{"compound": "Mg2InSbO6", "space_group": "R3", "method": "RS-DDH", "calculated E_g^dir [eV]": 4.840}
{"compound": "Cs2PbTe2", "space_group": "Ibam", "method": "evGW@r2SCAN", "calculated E_g^dir [eV]": 2.816}
{"compound": "BaAg2C2O6", "space_group": "P-3", "system": "same cell size and shape as PbAg2C2O6", "method": "DD-r2SCANH", "calculated E_g^dir [eV]": 6.221}
{"compound": "α-N", "space_group": "Pa-3", "system": "1.5 GPa", "method": "LDA", "remark": "doubtful: the result may owe much to the strain of another method's geometry", "calculated E_g^dir [eV]": 6.821, "experiment": "N2 (Pa-3): optical gap 8.5 eV (film, 6 K, VUV absorption)"}
{"compound": "Cs2CoSeSF", "space_group": "Cm", "system": "+2% uniaxial strain along [11-20]", "method": "r2SCAN+rVV10", "calculated E_g^dir [eV]": 1.206}
{"compound": "ordered Ga0.5Al0.5P0.5As0.5", "space_group": "Pmm2", "system": "(100) biaxial strain, ε = +2.25%", "method": "HSE06", "calculated E_g^dir [eV]": 2.035}
{"compound": "Na2PtO3", "space_group": "C2/m", "method": "HSE06", "calculated E_g^dir [eV]": 3.282}
{"compound": "C9H11NO3", "space_group": "P1", "method": "HSEsol", "calculated E_g^dir [eV]": 4.666}
{"compound": "C5H5BO4", "space_group": "P21/c", "system": "(001) biaxial strain, ε = -2.4%", "method": "evGW0@r2SCAN", "calculated E_g^dir [eV]": 5.587}
{"compound": "Pb2GeSe4", "space_group": "P21/m", "method": "LC-ωPBE", "calculated E_g^dir [eV]": 5.870, "experiment": "Pb2GeSe4 (I-43d): band gap 1.42 eV (optical)"}
{"compound": "Sr2NH", "space_group": "Fd-3m", "method": "r2SCAN", "calculated E_g^dir [eV]": 1.909}
{"compound": "MgSe2", "space_group": "R-3m", "method": "r2SCAN", "calculated E_g^dir [eV]": 0.374}
{"compound": "Al4N3As", "space_group": "Cm", "method": "HSE06", "remark": "doubtful", "calculated E_g^dir [eV]": 0.398}
{"compound": "CSe2", "space_group": "Cmce", "method": "rVV10", "calculated E_g^dir [eV]": 1.736}
{"compound": "ordered Hf0.5Ti0.5GeO4", "space_group": "Imm2", "method": "HSE06", "calculated E_g^dir [eV]": 3.458}
{"compound": "RbCuZnS2", "space_group": "Cmme", "method": "TM", "calculated E_g^dir [eV]": 1.975}
{"compound": "C", "space_group": "C2/m", "method": "DSH", "calculated E_g^dir [eV]": 6.326, "experiment": "C (Fd-3m): smallest direct gap 7.3 eV (ultraviolet reflectance with Kramers-Kronig analysis)"}
{"compound": "GeAsS3", "space_group": "C2/m", "system": "same cell size and shape as SiAsS3", "method": "GW (G0W0@PBE)", "calculated E_g^dir [eV]": 2.384, "median energy of optical excitations [eV]": 4.929}
{"compound": "C8H9NOTe", "space_group": "P-1", "system": "1.5 GPa", "method": "HSE06+D3(BJ)", "calculated E_g^dir [eV]": 3.443}
{"compound": "YCu2BiO2Se2", "space_group": "Cmm2", "method": "PBEsol", "calculated E_g^dir [eV]": 1.188}
{"compound": "ordered TiSi0.5Ge0.5O4", "space_group": "I-4m2", "system": "same cell size and shape as Zr2SiGeO8", "method": "SCAN+rVV10", "calculated E_g^dir [eV]": 2.538}
{"compound": "Na2La2AsCl5", "space_group": "I4/mmm", "method": "PBE0", "calculated E_g^dir [eV]": 1.202}
{"compound": "C3Br3N3", "space_group": "C2/c", "system": "same cell size and shape as C3Cl3N3", "method": "LDA", "calculated E_g^dir [eV]": 2.892}
{"compound": "TiSnPt2S8", "space_group": "C2/m", "system": "[001] axis strained uniaxially by +1.6%", "method": "PBEsol", "calculated E_g^dir [eV]": 0.601}
{"compound": "AsS", "space_group": "P-3m1", "method": "HSE06", "calculated E_g^dir [eV]": 0.356}
{"compound": "CsO2Cl", "space_group": "Cmcm", "system": "+1.5% biaxial strain in the (100) plane", "method": "r2SCAN0", "calculated E_g^dir [eV]": 5.474}
{"compound": "C26H12F2N2O4", "space_group": "P21/c", "method": "HISS", "calculated E_g^dir [eV]": 2.764}
{"compound": "MgHfN2", "space_group": "P3m1", "system": "(11-20) biaxial strain, ε = -1.5%", "method": "PBEsol", "calculated E_g^dir [eV]": 3.164}
{"compound": "In4SiS4", "space_group": "Cc", "method": "HSE06", "calculated E_g^dir [eV]": 1.037}
{"compound": "Y3ScO6", "space_group": "R-3", "system": "at 16 GPa", "method": "HSE06", "calculated E_g^dir [eV]": 6.696}
{"compound": "BaZrS4", "space_group": "C2/c", "system": "same cell size and shape as BaTiS4", "method": "HSE06", "calculated E_g^dir [eV]": 2.821}
{"compound": "C2H4N2O2", "space_group": "P21/c", "system": "at 6 GPa", "method": "DD-RSH-CAM", "calculated E_g^dir [eV]": 6.495}